SP2O6F2 in P-3 by rVV10 => volume 13 Å³ per atom
TiMnSn2O8 in Immm by PBEsol => volume 11 Å³ per atom
tetragonal Rb2WOCl5 in I4mm, no. 107 by HSE06 => volume 28 Å³ per atom
PdAu4Sn in C2/m, +2.25% biaxial strain in the (010) plane by LDA => volume 17 Å³ per atom
hexagonal TaW2NbP4 in P-6m2, no. 187 by r²SCAN => volume 15 Å³ per atom
tetragonal SrCo2B2N in I4/mmm, no. 139, at 5 GPa by PET-OMat-S (machine-learned potential) => volume 11 Å³ per atom
Cd3HgSe2STe in Cm by SOGGA11 => volume 33 Å³ per atom
tetragonal InMg in P4/mmm, no. 123 by PET-OMat-S (machine-learned potential) => volume 23 Å³ per atom [observed: volume = 23.03 Å³/atom (diffraction)]
rhombohedral In4NPAs2 in R3m, no. 160 by HSE06 => volume 24 Å³ per atom
hexagonal La2O3 in P-3m1, no. 164 by PET-OMat-S (machine-learned potential) => volume 17 Å³ per atom [observed: La2O3 (Ia-3): volume = 18.62 Å³/atom (diffraction)]
trigonal Sn3S2Se4 in P3m1, no. 156, -0.5% uniaxial strain along [0001] by HSE06+D3(BJ) => volume 24 Å³ per atom
rhombohedral Na2PbSnCl6 in R3, no. 146, -1% uniaxial strain along [0001] by r²SCAN => volume 29 Å³ per atom
TaAu3 in I4/mmm by r²SCAN => volume 17 Å³ per atom
SrCaTi2O6 in Imm2 by PBEsol => volume 11 Å³ per atom
orthorhombic Pd6Pt2Ag in Immm, no. 71 by EAM (force field) => volume 15 Å³ per atom
rock-salt BaO by PBEsol => volume 21 Å³ per atom
rhombohedral SnHfO3 in R-3c, no. 167 by MACE-MPA-0 (machine-learned potential) => volume 14 Å³ per atom
hexagonal VAuAl in P63/mmc, no. 194 by PBEsol (remark: not the ground state) => volume 15 Å³ per atom
ThCr2Si2-type SrCo2Si2, +0.5% biaxial strain in the (001) plane by MACE-MPA-0 (machine-learned potential) => volume 17 Å³ per atom
trigonal Pb3Sn3S4Se2 in P3m1, no. 156 by N12 => volume 26 Å³ per atom
monoclinic MoW3O12 in Pm, no. 6, +1.6% biaxial strain in the (001) plane by HSE06 => volume 14 Å³ per atom
ScZrRuRh in P4mm by MACE-MPA-0 (machine-learned potential) => volume 17 Å³ per atom
Ag4Al3 in Immm, +1% biaxial strain in the (001) plane by PET-MAD-S 1.6 (machine-learned potential) => volume 17 Å³ per atom
Mg2AuAg in P4/mmm by PET-OMAD-S (machine-learned potential) => volume 17 Å³ per atom